1. MnSO4 (Cmcm), -3.6% biaxial strain in the (001) plane, other dimensions held: PET-OMat-S (machine-learned potential) strain energy 18.70 meV per atom, average of the two in-plane principal stresses (tension taken as positive) -7.059 GPa
2. Al₂PtZn₂IrMn₂ (P4̄m2): DFT (PBEsol) enthalpy of formation -0.34 eV atom⁻¹
3. RuTa₂ (C2/m), -2.4% uniaxial strain along [100]: HSE06 hybrid DFT volume 16.4 Å3/atom
4. MnS (P42/mnm): DFT-LDA calculated band-gap energy 0.92 eV
5. Ti₂AgLi₃Cs₄Te₈ (C2), +2% biaxial strain in the (001) plane: DFT (PBEsol) directionally averaged hole effective mass (harmonic mean) 0.701 mₑ, strain energy 2.298 meV per atom, average of the two in-plane principal stresses (tension taken as positive) 0.549 GPa
6. AlWO₄ (P2₁/c): DFT (PBEsol) enthalpy of formation -2.46 eV atom⁻¹
7. Y₄SiPTe₂ (Imma): DFT-LDA volume 25.0 Å3/atom
8. double perovskite MoFeBa₂O₆ (Fm3̄m), -1.6% biaxial strain in the (110) plane: DFT (PBEsol) net magnetic moment μ 0.40 μ_B/atom [expt.: unstrained MoFeBa2O6 (Fm-3m): saturation moment per atom = 0.36 μB (powder, SQUID magnetometry)]